orthorhombic Cr2VO3Cl3 in Pmmn by GGA-PBE → magnetization M 0.00 μB/atom
hexagonal Mn2FeS3 in P6322 by r²SCAN → computed minimum direct band gap 0.67 eV
MnNiGa3 in P3m1 by r²SCAN → volume per atom 14.8 A^3/atom
orthorhombic Tl7Fe2O2Cl8 in Immm by r²SCAN → density 6.74 g/cm^3, E_compound − E_competing phases 45 meV per atom, E_coh per atom 3.32 eV per atom, DOS at the Fermi level 0.50 per eV per atom
monoclinic PdRhSe4 in P2/m by r²SCAN → magnetization M 0.00 μB/atom
orthorhombic La3Pd4Ge4 in Immm by r²SCAN → bulk modulus B 101 GPa
orthorhombic Ir2Zn3Sn in Cmcm by r²SCAN → computed E_gap 0.00 eV
rhombohedral CoReF6 in R-3 by r2SCAN+U → density 5.75 g/cm^3
HgIBr in Cmc21 by r2SCAN+rVV10 → density 6.35 g/cm^3, E_compound − E_competing phases 7 meV per atom, E_coh per atom 1.66 eV per atom
Ce2Co3Si in R-3m by GGA-PBE → ΔEf -0.47 eV per atom
cubic K2HgTe in Fm-3m by HSE06 → computed minimum direct band gap 2.38 eV
orthorhombic IrPSe in Pmn21 by HSE06 → computed E_gap 1.56 eV
orthorhombic Hf3Ni2Si3 in Cmcm by r²SCAN → volume per atom 15.1 A^3/atom; vs experimental value: volume = 15.35 Å³/atom (diffraction)
hexagonal Mn2Hg15S3 in P-6m2 by GGA-PBEsol → density 11.99 g/cm^3, DOS at the Fermi level 0.29 per eV per atom
L12 La3In, spin-unpolarized by r²SCAN → bulk modulus B 39 GPa
cubic RhBe4Ga in F-43m by GGA-PBE → density 5.99 g/cm^3, E_coh per atom 4.26 eV per atom, DOS at the Fermi level 0.12 per eV per atom
triclinic TiP2Se3S3 in P1 by HSE06 → computed E_gap 1.99 eV
orthorhombic LaGd2Fe in Pnma by GGA-PBE → volume per atom 27.5 A^3/atom
FeCr3O6 in R-3 by r2SCAN+U → density 5.20 g/cm^3, E_compound − E_competing phases 6 meV per atom
rhombohedral TiVCl6 in R-3 by GGA-PBE → magnetization M 0.38 μB/atom
orthorhombic Ag2HgP2 in Cmcm by r2SCAN+rVV10 → bulk modulus B 67 GPa
tetragonal MgBe2N2 in I4/mcm by r2SCAN+rVV10 → computed E_gap 2.51 eV
tetragonal ScMnCo2 in P4/mmm by r²SCAN → volume per atom 13.3 A^3/atom
hexagonal KPtSb in P-6m2 by r²SCAN → density 6.53 g/cm^3, E_coh per atom 3.49 eV per atom, DOS at the Fermi level 0.77 per eV per atom
tetragonal Na2HgSiS4 in I-4 by a fit to the RPA's screening (on r2SCAN's bands) → range-separation parameter μ 1.16 Å⁻¹
hexagonal MgTi6Al in P-6m2 by GGA-PBE → magnetization M 0.00 μB/atom
cubic Ce3InH in Pm-3m by GGA-PBE → maximum local moment m_max 0.86 Bohr magnetons, magnetic polarization J 0.38 T, absolute DOS spin polarization at EF 28 %, lowest energy among non-FM spin configurations, referenced to FM 15 meV per magnetic atom
triclinic tetravanadium heptoxide (V4O7) in P-1 by r2SCAN+U → density 4.71 g/cm^3, E_compound − E_competing phases 1 meV per atom
Ca2CrOsO6 in P21/c by r2SCAN+U → volume per atom 11.2 A^3/atom
Rb3BiF6 in R3 by r²SCAN → volume per atom 22.0 A^3/atom
orthorhombic YFeB4 in Pbam by r²SCAN (remark: the magnetic order is undecided) → maximum local moment m_max 1.63 Bohr magnetons, magnetic polarization J 0.30 T, absolute DOS spin polarization at EF 33 %, lowest energy among non-FM spin configurations, referenced to FM 0.0 meV per magnetic atom
Lu2CuPS2 in R3m by an optimally tuned hybrid (PBE-based) → tuned SR EXX fraction 21.3 %, spatial spread of the Wannier orbital on which the hybrid functional is tuned 3.39 Å²